Calculations on InLiO in C2/m (at 4 GPa) with DFT-r2SCAN yield a largest In–ligand distance in the first coordination shell of 2.762 Å and a relative change in volume ΔV/V_0 of -6.184 %.
Calculations on a two-dimensional structure of GeSbScTe4 with DFT-HSE06 (remark: doubtful: the step to a band edge, which was taken from another method's bands, may not hold here) yield a VBM depth below vacuum of 4.97 eV.
Calculations on zinc-blende AlAs in F-43m (-2.4% uniaxial strain along [001]) with SCAN yield a hole effective mass (harmonic mean over directions) of 0.278 m0, an E_strain of 3.236 meV/atom and a stress along the uniaxial loading direction (positive for tension) of -1.823 GPa.
Calculations on Al3As2P in P3m1 with PBE+D3(BJ) yield an E_form of -0.47 eV/atom.
With DFT-PBEsol, we obtain for a two-dimensional structure of GeSe6Sn2 (both in-plane lattice constants changed by +3%) an electron effective mass of 0.30 m0.
With RPBE, we obtain for MoN2Ti in P4/mmm a near-Fermi-level density of states (DOS, window half-width ≈ 0.2 eV) of 0.625 states/eV per atom and a Fermi velocity averaged over the Fermi surface of 5.190 10⁵ m/s.
Calculations on beta-tridymite SiO2 in P63/mmc (+1.6% uniaxial strain along [0001], other dimensions held) with HSE06@PBE yield a calculated band-gap energy of 7.07 eV. In experiments on unstrained SiO2 (hexagonal, P3121), the band gap is 8.9 eV (direct).
With DFT-PBEsol, we obtain for InF3 in R-3c a volume per atom of 14.9 Å3/atom. In experiments on it, the volume is 15.19 Å³/atom (diffraction).
With PW91, we obtain for Al4TaTi in Amm2 (uniaxially strained by -3% along [010]) a near-Fermi-level density of states (DOS, window half-width ≈ 0.2 eV) of 0.429 states/eV per atom.
With DFT-PBEsol, we obtain for Sn3GeSi2N8 in Imm2 (-2.4% biaxial strain in the (010) plane, other dimensions held) a hole effective mass (harmonic mean over directions) of 0.804 m0, an E_strain of 22.80 meV/atom and an average in-plane stress (tensile positive) of -14.15 GPa.
With PET-MAD-S 1.6 (machine-learned potential), we obtain for Hg3SSeTe in P3m1 a bulk modulus K of 44 GPa.
With DFT-PBEsol, we obtain for Mg4SeTe3 in P-4m2 (+1.5% biaxial strain in the (100) plane) a c-axis length of 12.71 Å, a ρ of 3.634 g/cm^3, an avg. NN distance r_NN of 2.725 Å, a distance from selenium to the closest atom in its first coordination shell of 2.619 Å, a largest Se–ligand distance in the first coordination shell of 2.638 Å and an ε_zz (z normal to the (100) plane) of -1.381 %.
Calculations on O6Pb2SnTi in Pmm2 with DFT-PBE (remark: without LO-TO splitting) yield a highest-frequency Γ mode without LO–TO splitting of 771 1/cm.
With MACE-MPA-0+D3(BJ) (machine-learned potential), we obtain for Ga2SeTe in P-3m1 (-3.6% strain along [0001], no Poisson relaxation) (remark: without LO-TO splitting) a highest-frequency Γ mode without LO–TO splitting of 279 1/cm.
With DFT-PBEsol, we obtain for tetragonal perovskite SRO in I4/mcm (+2.4% biaxial strain parallel to (001)) a total magnetic moment per atom of 0.33 Bohr magnetons per atom. As measured, unstrained SrRuO3 (perovskite) has a saturation moment per atom of 0.32 μB (approximate, ground state).
With DFT-PBE, we obtain for CuINZn in R3m an E_form of 0.46 eV/atom.
Calculations on AlGa2InP4 in Amm2 with DFT-PBEsol yield a volume per atom of 21.4 Å3/atom.
With PET-OMat-S (machine-learned potential), we obtain for C6Si5Zr in P3m1 an E_form of -0.13 eV/atom.
Calculations on AsBaGeNi2 in C2/m (uniaxially strained by -2% along [010]) with DFT-PBE yield a near-Fermi-level density of states (DOS, window half-width ≈ 0.2 eV) of 0.709 states/eV per atom.
Calculations on Li12Au4SO11 in Amm2 (-0.75% uniaxial strain along [010]) with PBE0@PBE yield a calculated E_g (direct) of 3.776 eV.
With PBE+D3(BJ), we obtain for BeHgS8Zn6 in P3m1 an electron effective mass of 0.22 m0.
Calculations on MnSe in I-4m2 (-1% biaxial strain in the (110) plane) with MACE-MPA-0 (machine-learned potential) yield a volume per atom of 26.6 Å3/atom. Experiment gives unstrained MnSe (P63mc) a volume of 24.70 Å³/atom (diffraction).
With DFT-PBEsol, we obtain for HgMg4S5 in R3m an elastic constant C13 of 42.02 GPa, an elastic constant C33 of 87.26 GPa, an elastic constant C44 of 15.76 GPa, an isotropic Poisson ratio (VRH) of 0.365, a longitudinal sound velocity v_l (polycrystalline) of 4.979 km s⁻¹ and a polycrystalline shear wave velocity of 2.295 km s⁻¹.
With HSE06@PBE, we obtain for BeZnSeTe in Pmm2 (+3.6% biaxial strain in the (100) plane) a calculated band-gap energy of 1.81 eV.
Calculations on Br2SiTe in C2/m with DFT (LDA) yield a volume per atom of 26.5 Å3/atom.
With DFT-HSE06, we obtain for hydrophilite (calcium chloride) ((100) in-plane biaxial strain of +2%, no out-of-plane cell relaxation) a calculated band-gap energy of 6.90 eV. As measured, unstrained CaCl2 (Pnnm) has a band gap of 10.5 eV (single crystal, XPS and quantum yield).
With PBEsol+U, we obtain for O4TiV in I-4m2 (initial space group I-4m2) a near-Fermi-level density of states (DOS, window half-width ≈ 0.2 eV) of 0.514 states/eV per atom, a spin polarization near E_F of 100 % and a maximum local spin moment of 1.154 Bohr magnetons.
With DFT-PBEsol, we obtain for OSeZr in P-4m2 (using the ZrOS cell parameters) a calculated band-gap energy of 0.77 eV.
With AM05, we obtain for rock-salt titanium carbide in Fm-3m a bulk modulus K of 267 GPa. Measurements on TiC (Fm-3m) find a bulk modulus of 242 GPa (rock-salt).
With DFT-PBE, we obtain for Ag2BaSe4Ti in I222 (-3% biaxial strain parallel to (010)) an E_strain of 7.169 meV/atom and an average in-plane stress (tensile positive) of -1.360 GPa.
Calculations on spinel MnO4Rh2 with DFT-PBE yield a maximum local spin moment of 3.780 Bohr magnetons.
Calculations on CuLiS in P6_3/mmc with PBE+D3 yield a volume per atom of 14.4 Å3/atom.